DFT results

* CaCuSTe2Y (Cmcm), substitutional Sr impurity at the Ca site, 1 in 6: HSE06 calculated widest gap near the Fermi level 1.203 eV, calculated gap between filled and empty levels 1.203 eV
* Al5As3GaSb3 (Pmm2): TM calculated widest gap near the Fermi level 0.782 eV, calculated gap between filled and empty levels 0.782 eV
* Cd6ZnTe7 (R3m): HSE06 calculated widest gap near the Fermi level 1.501 eV, calculated gap between filled and empty levels 1.501 eV
* chalcopyrite GeMgP2: vdW-DF2 calculated widest gap near the Fermi level 1.630 eV, calculated gap between filled and empty levels 1.630 eV [expt.: GeMgP2 (sphalerite, F-43m): band gap = 2.0 eV]
* Al2In2PSb3 (P-4m2), substitutional Ge impurity at the P site, 1 in 4: HSE06 calculated widest gap near the Fermi level 0.977 eV, calculated gap between filled and empty levels 0.000 eV
* B-O5V2, substitutional N impurity at the O site (site 1 of 3), 5% N: HSE06 calculated widest gap near the Fermi level 1.965 eV, calculated gap between filled and empty levels 1.965 eV, net spin moment of the cell 1 μB, largest spin moment on one atom 0.869 μB [expt.: undoped O5V2 (Pmmn): optical gap = 2.31 eV (powder, diffuse reflectance)]
* InGaPSb (P-4m2), As substituting for Sb (next to 4 Ga), 1 in 8: r2SCAN0 calculated widest gap near the Fermi level 1.266 eV, calculated gap between filled and empty levels 1.266 eV
* Hf2TiS6, neutral S-on-Hf antisite in a sheet, 36-atom cell: mBEEF calculated widest gap near the Fermi level 1.419 eV, calculated gap between filled and empty levels 1.419 eV
* Sb4SeTe5 (R3m), substitutional Sn impurity at the Sb site (site 2 of 4), 1 in 16: v2-sregTM calculated widest gap near the Fermi level 0.322 eV, calculated gap between filled and empty levels 0.000 eV
* C3GeSi2 (Cm): B1WC calculated widest gap near the Fermi level 1.268 eV, calculated gap between filled and empty levels 1.268 eV
* AsB2P (Cm), neutral As monovacancy, under +1.2% of biaxial strain in the (10-10) plane ({211} on the underlying cubic axes), 36-atom cell: DSH calculated widest gap near the Fermi level 0.595 eV, calculated gap between filled and empty levels 0.000 eV, net spin moment of the cell 1 μB, largest spin moment on one atom 0.136 μB
* As5Ga2In4P (P1), neutral In monovacancy (site 1 of 4), 36-atom cell: HSE06 calculated widest gap near the Fermi level 0.523 eV, calculated gap between filled and empty levels 0.000 eV
* SrBi2HfO6 (R3), As substituting for Bi (site 2 of 2), 1 in 6: PBEsol calculated widest gap near the Fermi level 2.464 eV, calculated gap between filled and empty levels 2.464 eV
* NiWO4 (C2/m): CAM-B3LYP calculated widest gap near the Fermi level 7.715 eV, calculated gap between filled and empty levels 7.715 eV, largest spin moment on one atom 1.732 μB [expt.: NiWO4 (P2/c): optical gap = 3.0 eV (from a Tauc plot that assumes an indirect gap, at room temperature, by optical absorption, on a platelet of compacted powder), ordered moment = 2.25 μB (single crystal, for Ni, single-crystal neutron diffraction)]
* α-Cu3O8V2, substitutional Ru impurity at the vanadium site, 1 in 4: HSE06 (remark: doubtful) calculated widest gap near the Fermi level 1.264 eV, calculated gap between filled and empty levels 1.264 eV, net spin moment of the cell 1 μB, largest spin moment on one atom 0.754 μB [expt.: undoped Cu3O8V2 (P-1): band gap = 2.18 eV (powder, diffuse reflectance)]
* Br4I2K2Te (C2/m), neutral K monovacancy, 36-atom cell: HSE06 calculated widest gap near the Fermi level 2.345 eV, calculated gap between filled and empty levels 0.000 eV
* RbAgO2 (Cmcm), N substituting for O, 1 in 16: r2SCAN+D4 calculated widest gap near the Fermi level 1.568 eV, calculated gap between filled and empty levels 1.568 eV
* MgSiTe4Tl2 (I-42m), neutral Te monovacancy, 32-atom cell: DD-PBE0 calculated widest gap near the Fermi level 0.843 eV, calculated gap between filled and empty levels 0.843 eV
* rhombohedral BaTiO3 (R3m), Pb substituting for Ti, 1 in 7: PBEsol calculated widest gap near the Fermi level 2.385 eV, calculated gap between filled and empty levels 2.385 eV [expt.: undoped BaTiO3 (tetragonal, P4mm): band gap = 3.2 eV (approximate)]
* S2Sn (Fd-3m), substitutional Mg impurity at the Sn site, 25% Mg: TASK calculated widest gap near the Fermi level 1.928 eV, calculated gap between filled and empty levels 0.000 eV [expt.: undoped S2Sn (P-3m1): band gap = 2.31 eV]
* Cd3S2Te (Cm), neutral Te vacancy (site 2 of 2), 36-atom cell: HSE06 calculated widest gap near the Fermi level 1.559 eV, calculated gap between filled and empty levels 1.559 eV
* ReSTe (I-4m2), Pt substituting for Re, 1 in 8: HSE06 calculated widest gap near the Fermi level 0.224 eV, calculated gap between filled and empty levels 0.000 eV
* HgSe6Zn5 (R3), neutral native Zn interstitial, 24-atom cell: DD-r2SCANH calculated widest gap near the Fermi level 1.377 eV, calculated gap between filled and empty levels 1.377 eV
* S3Zr (P2_1/m), substitutional Sn impurity at the Zr site, 1 in 8: LDA calculated widest gap near the Fermi level 0.786 eV, calculated gap between filled and empty levels 0.786 eV [expt.: undoped S3Zr (ZrSe3 type, P21/m): optical gap = 2.2 eV (optical absorption)]